First-principles data

| formula | space group | system | functional | remark | computed electronic band gap [eV] | observed |
|---|---|---|---|---|---|---|
| Hg2SSe | P3m1 | (11-20) surface plane, 10.6 Å film | DFT (r2SCAN) | - | 0.8 | - |
| Ga2PAs | P3m1 | (11-20) surface, 5.9 Å film | HSE06@PBE | - | 1.5 | bulk Ga2PAs (alloy, F-43m): band gap 2.0 eV (300 K) |
| AlGa3InAs5 | Cm | (010) surface plane, 4.1 Å film | DFT (PBE) | - | 1.7 | - |
| KLiZnS2 | I-4m2 | - | DFT (PBEsol) | - | 2.5 | - |
| rock salt NaF | - | (001) surface plane, 6.9 Å film | DFT-LDA | - | 5.7 | bulk NaF (Fm-3m): band gap 11.5 eV |
| WZ AlAs | - | (10-10) surface plane, 6.9 Å film | hybrid DFT (HSE06) | - | 2.3 | bulk AlAs (F-43m): band gap 2.17 eV (298 K) |
| SnGeSi2O8 | P1 | - | hybrid DFT (HSE06) | - | 4.8 | - |
| Pt8GeSi3 | Pm | - | DFT (PBEsol) | - | 0.0 | - |
| InY2AlN4 | P3m1 | (11-20) surface, 3.6 Å film | DFT (PBEsol) | - | 1.5 | - |
| Cr2AsPS8 | - | two-dimensional crystal | LAK | - | 1.1 | - |
| ZrGeTe4 | Cmc2_1 | two-dimensional crystal, 2 layers | vdW-DF2 | - | 0.5 | bulk ZrGeTe4 (Cmc21): band gap 0.5 eV (photoresponse onset) |
| PdTiSi2 | Pmn2_1 | - | PW91 | - | 0.0 | - |
| Zn4MgSSe4 | R3m | (11-20) surface plane, 4.0 Å film | DFT (PBE) | - | 2.4 | - |
| AuHO2 | Pmn21 | - | DFT (r2SCAN) | - | 0.0 | - |
| Bi2Pd | I4/mmm | (100) surface, 5.0 Å film | DFT (r2SCAN) | - | 0.0 | bulk Bi2Pd (I4/mmm): band gap 0 eV (a metal, no gap) |
| GaInSSe | R3m | two-dimensional crystal, 1 layer | HSE06@PBE | - | 2.1 | - |
| Mg4CdSe5 | R3m | (11-20) surface, 4.3 Å film | DFT (PBE) | - | 2.8 | - |
| cubic Na3SbSe4 | I-43m | (001) surface, 14.8 Å film | revPBE+D3(BJ) | - | 1.1 | - |
| Co3Ge2 | P-6m2 | (11-20) surface, 5.9 Å film | DFT (PBE) | - | 0.0 | - |
| rock salt SrO | - | - | DFT (PBEsol) | - | 3.2 | band gap 6.1 eV (rocksalt, powder, O K-edge XES and XAS) |
| Y2O3 | - | slab cut parallel to the (100) plane, about 11 Å thick, with S for the outermost O | WC | - | 2.2 | - |
| 2H-SnS2 | P-3m1 | - | hybrid DFT (HSE06) | - | 2.3 | band gap 2.22 eV (hexagonal, 300 K) |
| PbGeBi2Te5 | P1 | - | HSE06@PBE | - | 0.6 | - |
| wurtzite InSb | P6_3mc | (10-10) surface plane, 16.2 Å film | DFT (PBE) | - | 0.3 | bulk InSb (zincblende, F-43m): band gap 0.17 eV (300 K) |
| GaAl3P4 | Pm | - | GW (G₀W₀@PBEsol) | - | 2.4 | - |
| BiSb3Te6 | Pm | - | DFT-LDA | doubtful: the gap is so narrow that the bands may be crossed or inverted | 0.0 | BiSb3Te6 (alloy, R-3m): band gap 0.17 eV (FTIR absorption edge) |
| B2 CdSc | - | (110) surface plane, 14.8 Å film | DFT (PBEsol) | - | 0.0 | - |
| Bi2S3 | R-3m | - | HSE06@PBE | - | 1.0 | Bi2S3 (orthorhombic, Pnma): band gap 1.3 eV |
| Ga4Te2SeS | P3m1 | - | HSEsol | - | 1.0 | - |
| Al4SbAs3 | P-43m | - | DFT (r2SCAN) | - | 1.1 | - |
| SnGeSe2 | Cmc2_1 | (110) surface plane, 8.3 Å film | DFT (PBE) | - | 0.7 | - |
| In2CdSe4 | I-42m | (101) surface plane, 10.4 Å film | DFT (PBE) | - | 1.1 | bulk In2CdSe4 (P-42m): band gap 1.55 eV (photocurrent spectral response in a photoelectrochemical cell) |